We ran vdW-DF2 on rhodium triantimonide (#204) and found that its ΔE_f is -0.2 eV atom⁻¹. When RhSb3 (Im-3) is measured, the formation enthalpy is -0.35 eV per atom (give or take 0.022, by direct synthesis calorimetry).
When B1 sodium bromide is calculated with PET-OMat, Reuss's bound at 300 K, on a structure that the potential relaxed and DFT didn't, the K_0 is 14 GPa. Experimentally, it has a bulk modulus of 19.9 GPa (NaCl structure, 298 K, adiabatic).
When ammonium chloride phase III is calculated with vdW-DF2, the K_0 is 24 GPa. In the lab, NH4Cl (solid, Pm-3m) shows a bulk modulus of 19.7 GPa.
We ran rev-vdW-DF2 on gamma′-Ni3Al (Pm-3m) and found that its longitudinal elastic wave velocity is 6.39 km s⁻¹, its transverse speed of sound is 3.44 km s⁻¹ and its T_Debye is 503 K. As measured, it has a Debye temperature of 467 K (Cu3Au type, calorimetric, from fit at 10 to 15 K).
When barium zinc fluoride (#36) is calculated with r2SCAN+D3, the calculated E_gap is 5.5 eV.
When K2EuSiSe5 (P21/c) is calculated with LAK, the average volume per atom is 30 Å³ per atom. Measurements on K2EuSiSe5 (P21/c) find a volume of 28.44 Å³/atom (171 K, diffraction).
We ran rVV10 on trigonal trimagnesium dibismuthide and found that its stiffness matrix element C33 is 65.9 GPa, its stiffness matrix element C44 is 10.5 GPa and its stiffness matrix element C66 is 13.2 GPa.
When neodymium gallium oxide (#62) is calculated with MS2, the unit-cell edge length a is 5.516 Å, the b-axis lattice constant is 7.723 Å and the cell length c is 5.413 Å. Experimentally, it has a = 3.841 Å (perovskite, pseudocubic lattice parameter, on the paper's own axes).